Simulation summary

Calculations on Br substituting for Te in wurtzite CdTe (P63mc) (1 in 18) with DFT-PBE yield a lattice constant a of 4.706 Å, a lattice constant c of 7.632 Å, a mean distance from the doped site to its 4 nearest neighbours of 2.999 Å and a change in volume per atom of 0.921 %.
With DFT-PBE, we obtain for Pb substituting for Li (site 1 of 2) in lithium tantalum niobium oxide Li2TaNbO6 (R3) (1 in 8) a lattice constant a of 5.340 Å, a lattice constant c of 13.91 Å, a mean distance from the doped site to its 6 nearest neighbours of 2.529 Å and a change in volume per atom of 5.552 %.
In the lab, BeO (P42/mnm) shows a = 4.75, c = 2.74 Å (β). Calculations on β-beryllium oxide with DFT-PBEsol yield a lattice constant a of 4.608 Å and a lattice constant c of 2.687 Å.
Calculations on Cd substituting for Al in AlBN2 (Pmc2_1) (1 in 8) with DFT-r2SCAN yield a lattice constant a of 2.815 Å, a lattice constant b of 5.096 Å, a lattice constant c of 4.608 Å, a mean distance from the doped site to its 4 nearest neighbours of 2.100 Å and a change in volume per atom of 2.750 %.
Measurements on WC (Fm-3m) find a = 4.266 Å (γ, cubic B1). Measurements on WC (hexagonal, P-6m2) find a density of 15.6 g/cm³. Calculations on rock salt tungsten carbide with DFT-PBEsol yield a lattice constant a of 4.347 Å, a density of 15.84 g/cm³, a mean distance to the nearest neighbour of 2.173 Å and a mean distance from W to its 6 nearest neighbours of 2.173 Å.
As measured, NbReSi (P-62m) has a = 6.719, c = 3.485 Å (hexagonal ZrNiAl-type, 300 K, powder XRD). Calculations on the niobium rhenium silicide NbReSi (P-62m) with DFT-PBE yield a lattice constant a of 6.873 Å, a lattice constant c of 3.309 Å, a density of 11.30 g/cm³, a mean distance to the nearest neighbour of 2.545 Å and a shortest distance between two atoms of 2.430 Å.
Calculations on GaSbSeTe2 (Imm2) with DFT-PBEsol yield a lattice constant a of 4.132 Å, a lattice constant b of 5.990 Å, a lattice constant c of 21.43 Å, a density of 6.582 g/cm³, a mean distance to the nearest neighbour of 2.890 Å and a mean distance from Se to its 6 nearest neighbours of 3.009 Å.
With DFT-PBEsol, we obtain for N substituting for O (site 3 of 6) in TaNbO5 (Pmm2) (10% N) a lattice constant a of 3.835 Å, a lattice constant b of 13.00 Å, a lattice constant c of 3.921 Å, a mean distance from the doped site to its 2 nearest neighbours of 1.984 Å and a change in volume per atom of 0.932 %.
Calculations on the W-Mo compound WMo2 (C2/m) with DFT-r2SCAN yield a lattice constant a of 9.475 Å, a lattice constant b of 4.461 Å, a lattice constant c of 5.469 Å and a β of the conventional cell of 125.2 °.
With DFT-PBEsol, we obtain for the magnesium cadmium zinc selenide Mg3Cd2Zn3Se8 (Cmm2) a lattice constant a of 8.269 Å, a lattice constant b of 8.271 Å and a lattice constant c of 11.77 Å.
Calculations on LiH (lithium hydride) (I4/mmm) (under -1% of biaxial strain in the (001) plane) with DFT-PBEsol yield a lattice constant a of 2.787 Å and a lattice constant c of 4.026 Å.
With DFT-r2SCAN, we obtain for HfZr2N3 (Immm) a lattice constant a of 3.224 Å, a lattice constant b of 4.558 Å and a lattice constant c of 9.698 Å.
Calculations on ZrHfSSe3 (Pm) with PBE+D3(BJ) yield a lattice constant a of 6.002 Å, a lattice constant b of 3.704 Å, a lattice constant c of 6.398 Å, a density of 6.289 g/cm³, a mean distance to the nearest neighbour of 2.603 Å and a β of the conventional cell of 90.27 °.
Calculations on Cu substituting for Cd in lead cadmium telluride Pb3CdTe4 (R-3m) (1 in 4) with DFT-PBEsol yield a lattice constant a of 4.443 Å, a lattice constant c of 43.59 Å, a mean distance from the doped site to its 6 nearest neighbours of 2.862 Å and a change in volume per atom of -1.980 %.
Calculations on Ga2Al3As4Sb (R3m) with DFT-PBEsol yield a lattice constant a of 4.074 Å, a lattice constant c of 49.91 Å, a density of 4.457 g/cm³, a mean distance to the nearest neighbour of 2.470 Å and a shortest distance between two atoms of 2.446 Å.
In experiments on TaSnS2 (P63/mmc), a = 3.305, c = 17.434 Å (295 K) and the density is 7.31 g/cm³ (density from cell, neutron powder diffraction). Calculations on the tantalum tin sulfide TaSnS2 (P6_3/mmc) with DFT-PBEsol yield a lattice constant a of 3.286 Å, a lattice constant c of 17.43 Å, a density of 7.414 g/cm³, a mean distance to the nearest neighbour of 2.541 Å and a shortest distance between two atoms of 2.456 Å.